| Compound | Space group | Case | Theory | Remark | Volume [Å³ per atom] | measured |
|---|---|---|---|---|---|---|
| zinc blende cadmium sulphide | - | (001) biaxial strain, ε = +3% | DFT (PBE) | - | 26.3 | unstrained CdS (F-43m): volume = 24.81 Å³/atom (diffraction) |
| alpha-quartz silicon dioxide | - | [0001] axis strained uniaxially by +3.6% | BKS (force field) | - | 13.1 | unstrained SiO2 (P3221): volume = 12.58 Å³/atom (298 K, diffraction) |
| ordered W0.6Mo0.4 | I4/mmm | - | DFT (PBEsol) | - | 15.5 | - |
| zinc-blende ZnSe | F-43m | -1.5% biaxial strain in the (001) plane | r2SCAN+D3(BJ) | - | 22.1 | unstrained ZnSe (F-43m): volume = 22.55 Å³/atom (diffraction) |
| Zn2CaSb2 | P-3m1 | (0001) biaxial strain, ε = -1.5% | optB86b-vdW | - | 25.0 | unstrained Zn2CaSb2 (P-3m1): volume = 25.50 Å³/atom (diffraction) |
| Na2Te | Fm-3m | -0.8% uniaxial strain along [110] | SCAN | - | 31.7 | unstrained Na2Te (Fm-3m): volume = 32.60 Å³/atom (diffraction) |
| MoZrN2 | P-6m2 | - | DFT (PBE) | - | 11.2 | - |
| Au3CsS2 | P-3m1 | - | PET-OMat-S (machine-learned potential) | - | 33.1 | volume = 28.11 Å³/atom (diffraction) |
| ordered Ge0.5Sn0.5S0.5Se0.5 | R3m | - | PET-OMAD-S (machine-learned potential) | - | 22.8 | - |
| GaCaSiH | P3m1 | - | PET-OMat-S (machine-learned potential) | - | 17.2 | volume = 17.26 Å³/atom (diffraction) |
| rutile germania | P4_2/mnm | (001) biaxial strain, ε = +0.5% | PET-OMat-S (machine-learned potential) | - | 9.8 | unstrained GeO2 (P42/mnm): volume = 9.22 Å³/atom (diffraction) |
| 3C-silicon carbide | - | [110] axis strained uniaxially by -1.2% | MS2 | - | 10.2 | unstrained SiC (F-43m): volume = 10.35 Å³/atom (diffraction) |
| ordered Sr0.5Ca0.5O | P4/mmm | - | rigid-ion Morse (force field) | - | 15.3 | - |
| PdSr2S3 | Immm | - | SevenNet-l3i5 (machine-learned potential) | - | 24.6 | - |
| fcc calcium | - | at p = 1 GPa | optB88-vdW | - | 38.3 | Ca (Fm-3m) at ambient pressure: volume = 43.63 Å³/atom (299 K, diffraction) |
| AuCu3-type YIn3 | Pm-3m | - | DFT (PBEsol) | - | 23.8 | volume = 24.33 Å³/atom (diffraction) |
| ZB gallium(III) arsenide | - | [110] axis strained uniaxially by +2.4% | PET-OMat-S (machine-learned potential) | - | 24.1 | unstrained GaAs (F-43m): volume = 22.59 Å³/atom (diffraction) |
| Mg3Sb2 (magnesium antimonide) | P-3m1 | - | DFT (r2SCAN) | - | 26.2 | volume = 26.18 Å³/atom (diffraction) |
| B2 AgSc | Pm-3m | - | PET-OMAD-S (machine-learned potential) | - | 19.3 | volume = 19.86 Å³/atom (diffraction) |
| antifluorite lithia | - | - | DFT (PBEsol) | - | 8.0 | volume = 8.19 Å³/atom (diffraction) |
| MgKAs | P4/nmm | - | DFT (PBEsol) | - | 26.4 | - |
| Zr3NbN4 | P4/mmm | - | DFT (r2SCAN) | - | 11.7 | - |
| Cs2HgO2 | I4/mmm | - | PBE+D3 | - | 29.5 | volume = 27.46 Å³/atom (diffraction) |
| AgI (silver(I) iodide) | F-43m | - | DFT (PBEsol) | - | 33.5 | volume = 34.31 Å³/atom (diffraction) |
| B3N2P | I-4m2 | -2% biaxial strain in the (100) plane | AM05 | - | 7.3 | - |
| AlCo2Ta | P4/mmm | - | MACE-MPA-0 (machine-learned potential) | doubtful: it relaxed to a cell whose proportions differ from the given one's by over 8% | 13.0 | - |
| ordered CaSe0.75S0.25 | Pm-3m | - | DFT (PBE) | - | 26.0 | - |
| zinc blende aluminum antimonide | - | at p = 4 GPa | DFT (PBEsol) | - | 27.3 | AlSb (F-43m) at ambient pressure: volume = 28.86 Å³/atom (diffraction) |
| B2NP | Cm | -0.75% uniaxial strain along [010] | r2SCAN+D3(BJ) | - | 9.5 | - |
| beta-zirconium | Im-3m | - | DFT (r2SCAN) | - | 22.9 | volume = 23.72 Å³/atom (diffraction) |
| ordered Ga0.5In0.5N | P3m1 | - | DFT (LDA) | - | 13.2 | - |
| Ga2Ca | P6_3/mmc | - | r2SCAN+SOC | - | 21.0 | - |